First-principles data

r2SCAN meta-GGA run on Mo1 Te4 Zr1 (space group No. 11) finished: DOS near E_F (about ±0.4 eV) = 0.368 states/eV per atom
revTPSS run on Sc2MnAlC (space group P4/mmm) finished: theoretical energy gap = 0.00 eV
GGA-PBE run on SnSi5C4Ge2 (space group P3m1) finished: DOS near E_F (about ±0.4 eV) = 0.158 states/eV per atom
GGA-PBE run on Pd6Ge2Si (space group P3), Al substituting for Ge (9-fold site), 1 in 6 (remark: doubtful: it includes the strain energy of another functional's geometry) finished: ΔE_sub = -0.84 eV
GGA-PBE run on Mg2Fe2Cl2I5Br, sheet finished: largest on-site spin moment = 3.322 μB
GGA-PBEsol run on (10-10) Hf1 N3 Zr2 surface (space group No. 164), 8.3-Å-thick slab finished: DOS near E_F (about ±0.2 eV) = 0.502 states/eV per atom
PET-OMat-S (machine-learned potential) run on Hg4ZnSe5 (space group R3m) finished: Voigt–Reuss–Hill shear modulus = 15.82 GPa, aggregate Young's modulus Y (VRH) = 42.26 GPa, Poisson's ratio (Hill) = 0.336, aggregate compressional wave velocity V_P = 2.993 km/s, isotropic aggregate V_S = 1.488 km/s, elastic Debye temperature θ_D = 161.2 K
PET-MAD-S 1.6 (machine-learned potential) run on half-Heusler MgAuSn finished: mean atomic volume = 22.3 Å3/atom; vs experiment: volume = 21.95 Å³/atom (diffraction)
r²SCAN+SOC run on Al2 Ga4 N5 P1 (space group No. 156) finished: DOS near E_F (about ±0.4 eV) = 0.039 states/eV per atom
GGA-PBE run on Ge2 Ni1 Pt1 (space group No. 31) finished: mean atomic volume = 15.4 Å3/atom
Stillinger-Weber (force field) run on Hg3 S1 Se3 Te2 Zn3 (space group No. 157) finished: mean atomic volume = 26.5 Å3/atom
r²SCAN+rVV10 run on (100) Mg5 S4 Te1 surface (space group No. 119), 6.2-Å-thick slab (remark: doubtful: it includes the strain energy of another functional's geometry) finished: E_surf = 0.69 J m-2
PET-OMat-S (machine-learned potential) run on (0001) phenacite-type Ge3N4 surface, 7.7-Å-thick slab finished: E_surf = 1.95 J m-2
GGA-PBEsol run on Ag1 Co2 Cu2 (space group No. 12) finished: DOS near E_F (about ±0.2 eV) = 0.935 states/eV per atom, degree of spin polarisation around E_F = -66.33 %, largest on-site spin moment = 1.644 μB
PET-OMAD-S (machine-learned potential) run on rocksalt CdSe finished: mean atomic volume = 22.3 Å3/atom; vs experiment: CdSe (P63mc): volume = 28.05 Å³/atom (diffraction)
WC run on (100) Ge1 O4 Si1 surface (space group No. 65), 15.2-Å-thick slab finished: EA = 5.27 eV
PW91 run on AlBN2 (space group P3m1), (11-20) surface, 8.6 Å film finished: EA = 2.42 eV
RPBE run on D022 TaAl3 (space group I4/mmm), (100) surface, 5.8 Å film finished: DOS near E_F (about ±0.2 eV) = 0.572 states/eV per atom
DFT-LDA run on As3 B1 Ga1 In4 P3 (space group No. 8) finished: mean atomic volume = 22.5 Å3/atom
GGA-PBE run on Al6 Hf1 Nb1 (space group No. 12), substitutional Fe impurity at the Al site (next to 8 Al, 3 Hf and 1 Nb), substitution level 1/18 finished: DOS near E_F (about ±0.4 eV) = 0.388 states/eV per atom, degree of spin polarisation around E_F = -2.57 %, total magnetization of the cell = 2.405 μB, largest on-site spin moment = 2.361 μB
GGA-PBEsol run on epsilon-HfH2, neutral H vacancy, supercell size: 48 atoms finished: DOS near E_F (about ±0.4 eV) = 0.198 states/eV per atom
PBE+D3(BJ) run on BiSbTe3 (space group C2/m) (remark: doubtful: the gap is so narrow that the bands may be crossed or inverted) finished: theoretical min. direct gap = 0.081 eV
GGA-PBEsol run on Os1 P1 Ti1 (space group No. 189) finished: DOS near E_F (about ±0.4 eV) = 0.618 states/eV per atom
PET-OMat-S (machine-learned potential) run on Co1 Ga1 Hf1 (space group No. 189) finished: heat of formation = -0.55 eV atom⁻¹